In experiments on OsSi2 (Cmce), the band gap is 1.4 eV (β-FeSi2 type, orthorhombic, 300 K, indirect). According to DFT-HSE06, osmium disilicide (OsSi2) in Cmce, orthorhombic has a computed electronic band gap of 1.43 eV.

According to r2SCAN+U, Mn2TiRuO6 in R3 has a volume of 10.7 Å³ per atom.

Experiment gives AgF (Fm-3m) a formation enthalpy of -46.7 kcal/mol. At the DFT-r2SCAN level, rock-salt AgF in Fm-3m shows a ΔHf of -1.14 eV atom⁻¹.

According to DFT-PBEsol, RhIr3S6 in R3, rhombohedral (compare: mixture) has a GGA-PBEsol atomic volume of 16.01 Å³ per atom and a formation energy calculated with the PBEsol functional of -0.495 eV atom⁻¹.

In the lab, Hf9Mo4B (P63/mmc) shows a volume of 19.27 Å³/atom (diffraction). At the DFT-r2SCAN level, kappa-phase Hf9Mo4B shows a volume of 19.1 Å³ per atom.

At the DFT-r2SCAN level, Zr3Nb2Si4 in P41212, tetragonal shows a ΔHf of -0.94 eV atom⁻¹.

According to DFT-PBE, cesium hexafluoroantimonate (CsSbF6) in Fm-3m, cubic has a theoretical density of 2.52 g cm⁻³, a decomposition energy ΔEd (compound minus competing phases) of 6 meV/atom and an E_coh per atom of 3.86 eV atom⁻¹.

At the DFT-HSE06 level, Cs2WCl4F2 in I4/mmm, tetragonal shows a computed electronic band gap of 1.67 eV.

At the r2SCAN+U+rVV10 level, PbMn2O4 in Ama2 shows a magnetic energy difference ΔE = E_other − EFM (lowest-energy other order) of -17.7 meV per magnetic atom.

When Na2Cr2O7 (P-1) is measured, the volume is 14.97 Å³/atom (diffraction). At the DFT-PBE level, sodium bichromate (Na2Cr2O7) in C2, monoclinic shows a volume of 25.6 Å³ per atom.

At the DFT-r2SCAN level, MnCoP in F-43m, cubic shows a ΔHf of -0.39 eV atom⁻¹.

According to DFT-r2SCAN, Cs2AgF6 in I4/mmm has a mean discharge potential against lithium with a lower cut-off of 1.5 V of 4.64 V, a gravimetric Li capacity (1.5 V lower cut-off) of 220 mAh/g and a volume change on Li uptake down to 1.5 V of 3 %.

According to PBEsol+DMFT at 600 K with a fixed double counting, CoTaTe2 in P21/c, monoclinic has a magnetic-ion contribution to the states at the poorer edge of the DMFT gap (0 if there is no gap or a wide band sets it) of 0.0 %.

According to rev-vdW-DF2, AgAuBr4 in C2/c, monoclinic has a theoretical density of 6.15 g cm⁻³ and a decomposition energy ΔEd (compound minus competing phases) of -30 meV/atom.

As measured, Eu2O3 (Ia-3) has a formation enthalpy of -392.3 kcal/mol (298 K). According to r2SCAN+rVV10, A-type europia in P-3m1, trigonal has a ΔHf of -3.20 eV atom⁻¹.

According to DFT-r2SCAN, Ba2Ca2Fe4O9 in I4/mmm, tetragonal has a maximum on-site magnetic moment of 3.57 μB, a net magnetization of 0.00 T and a magnetic energy difference ΔE = E_other − EFM (lowest-energy other order) of -160 meV per magnetic atom.

At the r2SCAN+U level, CsCrVF6 in Imma shows a volume of 15.8 Å³ per atom.

At the DFT-r2SCAN level, K2HgSnTe4 in I-42m, tetragonal shows an electronic part of the relative permittivity at the r²SCAN level of 8.24.

According to r2SCAN+U, Li5Cr3O8 in P1, triclinic has a maximum on-site magnetic moment of 2.32 μB, a net magnetization of 0.61 T and a magnetic energy difference ΔE = E_other − EFM (lowest-energy other order) of 2 meV per magnetic atom.

According to r2SCAN+rVV10, Na2CdS2 in Pnma has a ΔHf of -1.06 eV atom⁻¹.

At the DFT-r2SCAN level, CeFe2Si2 in I4/mmm, tetragonal (no spin) shows a theoretical density of 6.78 g cm⁻³, an E_coh per atom of 4.99 eV atom⁻¹ and a D(EF) of 0.979 per eV per atom.

According to r2SCAN+rVV10, NaBe2NF2 in P-3m1, trigonal has a volume of 8.6 Å³ per atom.

At the DFT-r2SCAN level, GdCuAs2 in P21/m shows a theoretical density of 8.05 g cm⁻³, an E_coh per atom of 4.33 eV atom⁻¹ and a D(EF) of 0.17 per eV per atom.

At the DFT-r2SCAN level, ZrNbCo2H6 in Amm2, orthorhombic shows a net magnetic moment μ of 0.00 μB per atom.

According to DFT-HSE06, Be7Se2I10 in C222, orthorhombic has a computed minimum direct band gap of 4.29 eV.

According to DFT-r2SCAN, RbNa2Au3Sb2 in R-3m, rhombohedral has a volume of 27.4 Å³ per atom.

According to DFT-PBE, TmIn in Pm-3m has a shear modulus G of 20.3 GPa and a tensile modulus of 54 GPa.

According to DFT-r2SCAN, Mg3Tc2H15 in R3, rhombohedral has a computed minimum direct band gap of 1.43 eV.

According to DFT-HSE06, Rb3YCl6 in R-3c, rhombohedral has a computed electronic band gap of 6.57 eV.

According to r2SCAN+U, Ni2F7 in Cm, monoclinic (remark: the magnetic order is undecided) has a maximum on-site magnetic moment of 2.01 μB, a net magnetization of 0.32 T and a magnetic energy difference ΔE = E_other − EFM (lowest-energy other order) of 1 meV per magnetic atom.

At the DFT-r2SCAN level, Ba2Pd3O4Br2 in I4/mmm, tetragonal shows a ΔHf of -1.44 eV atom⁻¹.

According to DFT-r2SCAN, clinopyroxene NaInGe2O6 has a net magnetic moment μ of 0.00 μB per atom.